Simulation summary

DFT (PBEsol) gives CdHfO3 (space group R32) a density of 8.654 g/cc, a mean NN distance of 2.103 angstrom, a unit-cell edge length a of 5.557 angstrom, a unit-cell edge length c of 14.59 angstrom and an average of the 6 shortest interatomic distances from the Hf site of 2.090 angstrom. revPBE+D3(BJ) predicts that an atomically thin sheet of GeSSe (remark: doubtful: the gap is so narrow that the bands may be crossed or inverted) has a computed E_g^dir of 0.266 eV. HSE06@PBE gives Mg4TeO7 (space group F-43m) (under biaxial strain of -3.6% in the (001) plane, other dimensions fixed) a computed band-gap energy of 2.88 eV. DFT (PBE) predicts that InAlN2 (space group Pmn21) (at 1.5 GPa) has a unit-cell edge length a of 3.312 angstrom, a unit-cell parameter b of 5.884 angstrom, a unit-cell edge length c of 5.316 angstrom, a density of 5.443 g/cc, a mean NN distance of 1.956 angstrom and a minimum first-shell distance around In of 2.133 angstrom. DFT (PBEsol) predicts that AlBN2 (space group R3m) (uniaxial [0001] strain of +1%) has a frequency of the lowest Γ-point optical mode (negative values denote imaginary frequencies) of 301.1 cm-1, a mean clamped-ion dielectric constant of 4.911, an orientationally averaged refractive index in the long-wavelength limit of 2.216 and an optical anisotropy Δn (n_e − n_o) of 0.003. DFT (PBEsol) predicts that HfNb3N4 (space group R-3m) has a V/N of 10.7 A^3/atom. DFT (PBE) gives BaAg2Se2 (space group I4/mmm) ((001)-plane biaxial strain: +1%) a perpendicular strain ε_⊥ along the (001) normal of -0.865 %. B3LYP gives ScPb2NbO6 (space group Pmm2) (under biaxial strain of -4.5% in the (010) plane, other dimensions fixed) a computed band-gap energy of 3.83 eV. When unstrained ScPb2NbO6 (alloy, Pm-3m) is measured, the band gap is 3.2 eV (optical absorption edge). r2SCAN meta-GGA predicts that ZrTi3O8 (space group P2/m) has a computed E_g^dir of 2.400 eV. DFT (PBE) gives In2GaP3 (space group P3m1) (on the lattice of In2GaAs3) a mean NN distance of 2.576 angstrom and an average of the 4 shortest interatomic distances from the P site of 2.621 angstrom. rSCAN gives Co2Ag2AlAs (space group P3m1) a mean density of states in a window of roughly ±0.2 eV centred on E_F of 0.548 states/eV per atom and a spin polarisation near the Fermi level of -38.43 %. vdW-DF-cx predicts that VSSe (space group P-6m2) (ferromagnetic order) has a computed band-gap energy of 0.00 eV. PBE+U gives Mg2CdZnO4 (space group P3m1) (at 6 gigapascals) a frequency of the lowest Γ-point optical mode (negative values denote imaginary frequencies) of 50.04 cm-1. r2SCAN+D3(BJ) gives 6H-silicon carbide a computed band-gap energy of 2.42 eV. In the lab, it shows a band gap of 3.0 eV (6H, UV-Vis-NIR transmission). PET-OMAD-S (machine-learned potential) predicts that CsPbClBr2 (space group P4/mmm) ([100] axis strained by -4.5%, remaining dimensions unchanged) has a strain-induced change in total energy of 15.42 meV atom⁻¹ and an axial stress under uniaxial loading (tensile positive) of -3.074 GPa. DFT (PBE) gives AuCu3-type LaPd3 (under biaxial strain of -3% in the (001) plane, other dimensions fixed) (remark: without LO-TO splitting) a highest-frequency Γ mode without LO–TO splitting of 178 cm-1.